Calculated properties

[r²SCAN+rVV10] Cs6ReAs4 [P63mc]: compression modulus = 16 GPa
[G0W0 from r²SCAN] ZnBe3Se4 [R3m, no. 160]: one-shot GW band gap = 3.70 eV
[HSE06] NaSrDyWO6 [F-43m, no. 216] (remark: 4f levels left out): computed lowest direct bandgap = 3.98 eV
[r²SCAN with the coupling to phonons] Pr5Co2B6 [R-3m, no. 166]: electronic heat capacity coefficient γ_el (r2SCAN functional) = 9.71 mJ/(mol K²)
[r2SCAN] Hf5Al3N [P63/mcm], (21-30) surface: specific surface energy = 2.2 J/m^2
[Boltzmann transport at a constant relaxation time (r²SCAN's bands fitted to HSE06's, without spin-orbit coupling)] Cd4ZnTe5 [R3m, no. 160], temperature: 600, bands: hse06, doping: 21: peak thermoelectric power factor (PF) for holes at 600 K with a constant relaxation time of 10 fs = 28.1 μW/(cm K²), doping-optimized p-type power factor along the most favorable axis at 600 K for a 10 fs scattering time = 31.8 μW/(cm K²), p-type power factor anisotropy at 600 K (best-axis peak over worst-axis value at the same doping) = 1.5
[r2SCAN] (11-1) Ti3Ni4P4 surface [Pm, no. 6], spin-restricted: specific surface energy = 1.8 J/m^2
[r²SCAN+rVV10] Ta2NiS4 [P-3m1, no. 164]: highest magnetic moment on any atom = 0.88 μ_B, saturation magnetisation μ_0M_s = 0.00 T, Fermi-level spin polarization magnitude = 0.00 %, energy by which FM order is favored over the best competing order = -8 meV per magnetic atom
[strained cells' levels (r²SCAN, without spin-orbit coupling)] Mg3ZnS4 [P-43m, no. 215]: CBM deformation potential E_def = 3.3 eV
[r2SCAN] zircon-type hafnium silicate: fully quasi-harmonic mean linear thermal expansivity at room temperature computed with r2SCAN = 2.8 ×10⁻⁶ K⁻¹, fraction of the positive contribution to thermal expansion canceled by modes with negative Grüneisen parameters at room temperature (r2SCAN) = 15 %; vs expt.: linear thermal expansion coefficient 3.6 10⁻⁶/K (298 to 1573 K, XRD)
[HSE06] AgZnInTe3 [Cc]: computed lowest direct bandgap = 1.21 eV
[r2SCAN] WMo [P4/nmm, no. 129]: D_calc = 14.74 g/cc, energy relative to competing phases = 8 meV/atom, cohesive energy E_c = 6.80 eV per atom, density of states at the Fermi level = 0.47 per eV per atom